DFT results

HSE06 gives C14H6N6Se (P-1) a computed bandgap of 1.1 eV. DD-r2SCANH with spin-orbit coupling predicts that CsNaPdTe₂ (Cmc2₁) has a computed bandgap of 1.5 eV. r2SCAN+rVV10 predicts that AlMoO3(PO4) (P21/c) has a computed bandgap of 3.7 eV. r2SCAN predicts that Ti3VMn2C (P4/mmm) has a computed bandgap of 0.0 eV. HSE06 gives HgCoF6 (Fm-3m) a computed bandgap of 2.1 eV. r2SCAN predicts that Dy₂Mo₃Si₄ (P2₁/c) (remark: 4f levels left out) has a computed bandgap of 0.0 eV. HSE06 predicts that ZrSnF₈ (P4₂/m) has a computed bandgap of 7.7 eV. HSE06 gives fergusonite LaNbO4 (C2/c) a computed bandgap of 5.4 eV. Experiment gives it an optical gap of 4.35 eV (from a fit that allows for excitons, at an unstated temperature, by diffuse reflectance, on a powder). HSE06 gives LiO₂ (R3̄m) a computed bandgap of 0.0 eV. HSE06 predicts that Li₇AsO₂ (Fd3̄m) has a computed bandgap of 3.1 eV. r2SCAN gives Ca₂RhSi (Cc) a computed bandgap of 0.0 eV. HSE06 gives Rh(NO₂)₃ (R3̄) a computed bandgap of 4.6 eV. HSE06 predicts that NiAlSb (F-43m) has a computed bandgap of 0.0 eV. r2SCAN+rVV10 gives Al₂WTe₄ (P422) a computed bandgap of 0.8 eV. r2SCANh gives Be₇B₂C₃ (R3m) a computed bandgap of 1.4 eV. HSE06+D3 gives BeTe₂O₃F₄ (Pmn2₁) a computed bandgap of 5.5 eV.